Task: estimate the HSE12 result for BaCo2Si [P6_3/mmc, hexagonal] (biaxial ε∥ = -3.6%, (0001) plane).
Answer: calculated band-gap energy 0.00 eV

Q: What does HSE06+D3 give for CH2ClI [Pna21]?
A: The calculated band-gap energy is 4.80 eV.

Task: estimate the HSE06 hybrid DFT result for La2SeH4 [R-3m, rhombohedral].
Answer: calculated band-gap energy 2.86 eV

Q: What does SCAN give for ordered Mg0.2Cd0.4Hg0.4Se [I-4m2, tetragonal] (biaxial ε∥ = +1.6%, (001) plane)?
A: The calculated band-gap energy is 0.36 eV.

Q: What does HISS give for La4Tl3 [R-3, rhombohedral]?
A: The calculated band-gap energy is 0.00 eV.

Task: estimate the LAK result for thallium lead iodide (TlPbI3) [Cmcm, orthorhombic] (biaxial ε∥ = +2.4%, (001) plane).
Answer: calculated band-gap energy 2.57 eV
In the lab, unstrained TlPbI3 (Cmcm) shows a band gap of 2.3 eV (indirect).

Q: What does HSE06 hybrid DFT give for orthorhombic indium monosulfide?
A: The calculated band-gap energy is 1.64 eV.
Measurements on it find a band gap of 1.9 eV (single crystal, 300 K, optical measurements).

Task: estimate the PBE0-1/3 result for C2H2Cl4 [P2_1/c, monoclinic].
Answer: calculated band-gap energy 8.35 eV

Q: What does HSE06+D3(BJ) give for niobium disulfide (NbS2) [R-3m, rhombohedral] (uniaxially strained by +3% along [1-100])?
A: The calculated band-gap energy is 0.00 eV.
Measurements on unstrained NbS2 (phase not stated) find a band gap of 0 eV (a metal, no gap).

Q: What does GGA-PBEsol give for SrCd2InGe [I4mm, tetragonal]?
A: The calculated band-gap energy is 0.00 eV.

Q: What does HSE06 hybrid DFT give for CaAgCl6 [R-3m, rhombohedral] (lattice fixed to that of BaAgCl6)?
A: The calculated band-gap energy is 0.00 eV.

Q: What does HSE06 hybrid DFT give for CaPdAl6 [P4/mmm, tetragonal]?
A: The calculated band-gap energy is 0.00 eV.

Task: estimate the HSE06+D3(BJ) result for TaW3S3Se5 [P3m1, trigonal].
Answer: calculated band-gap energy 0.00 eV

Q: What does GGA-PBEsol give for Sc5SeS4 [Immm] (-1.5% uniaxial strain along [100], other dimensions held)?
A: The calculated band-gap energy is 0.00 eV.

Q: What does HSE06 hybrid DFT give for ordered Sr0.5Ca0.5Y2O4 [F-43m, cubic] (biaxial ε∥ = -0.8%, (001) plane)?
A: The calculated band-gap energy is 5.54 eV.

Task: estimate the GGA-PBEsol result for FeCo2Ni [P4/mmm, tetragonal] (lattice fixed to that of WCo2Ni).
Answer: calculated band-gap energy 0.00 eV

Task: estimate the r2SCAN+D3(BJ)-ATM+SOC result for ordered Si1.5Sn0.5C [P3m1, trigonal] (biaxial ε∥ = +0.75%, (0001) plane).
Answer: calculated band-gap energy 0.00 eV

Task: estimate the r2SCAN+D3(BJ) result for ordered BCl1.5I1.5 [P-6, hexagonal] (at p = 1 GPa).
Answer: calculated band-gap energy 2.80 eV

Task: estimate the r2SCAN+D3(BJ) result for SiHBr3 [P63] (at 2 GPa).
Answer: calculated band-gap energy 4.89 eV

Q: What does TPSS give for ordered Zn0.375Hg0.625Se0.5Te0.5 [Cm, monoclinic]?
A: The calculated band-gap energy is 0.00 eV.

Task: estimate the HSE06 hybrid DFT result for Ca2ZrTaO6 [Fm-3m].
Answer: calculated band-gap energy 0.00 eV

Q: What does HSE06 hybrid DFT give for Ni4In2SnSb [Pm]?
A: The calculated band-gap energy is 0.00 eV.

Q: What does HSE06 hybrid DFT give for WInO4 [P-3m1] (-1% biaxial strain in the (10-10) plane)?
A: The calculated band-gap energy is 5.02 eV.

Q: What does GGA-PBEsol give for ScBiS2 [C2/c, monoclinic]?
A: The calculated band-gap energy is 0.00 eV.